DFT results

rev-vdW-DF2 predicts that CrBr$_{3}$ (chromium(III) bromide) (space group R$\bar{3}$) (-1.5% uniaxial strain along [1-100]) has a calculated band gap of 1.30 eV. Measurements on unstrained CrBr3 (R-3) find an optical gap of 1.68 eV (4.2 K, optical absorption).

PBEsol gives Ti3Mn3InSb (space group Amm2) (remark: doubtful) a density of 7.351 g/cm³, a mean distance to the nearest neighbour of 2.527 Å, a lattice constant a of 4.444 Å, a lattice constant b of 6.160 Å, a lattice constant c of 8.994 Å and a mean distance from the Sb site to its 12 nearest neighbours of 2.838 Å.

GW (G0W0@PBE) gives Al3GaS6 (space group R3) a calculated band gap of 2.79 eV.

LDA gives SnHfSiO$_{6}$ (space group P2) (-3% uniaxial strain along [010]) a mean electron effective mass of 0.76 electron masses.

PW91 predicts that hexagonal tungsten disilicide (space group P6$_{2}$22) (+2.4% biaxial strain in the (0001) plane, other dimensions held) has an energy relative to the unstrained cell of 22.02 meV/atom and a mean in-plane stress, positive in tension of 10.05 GPa.

PBE predicts that ordered Ga$_{0.8}$Al$_{0.2}$As$_{0.2}$P$_{0.2}$Sb$_{0.6}$ (space group Cm) (-1.5% uniaxial strain along [001]) has a lattice constant a of 13.96 Å, a lattice constant b of 4.241 Å, a lattice constant c of 10.20 Å, a density of 4.889 g/cm³, a mean distance to the nearest neighbour of 2.524 Å and a shortest distance from As to its first shell of neighbours of 2.508 Å.

LDA predicts that Si2GeC (space group Cm) (+2% uniaxial strain along [010], other dimensions held) has a calculated band gap of 0.00 eV.

PBEsol predicts that Tl$_{3}$AsS$_{3}$ (space group R3m) has a lowest optical phonon at the zone centre (negative if imaginary) of 23.91 cm⁻¹.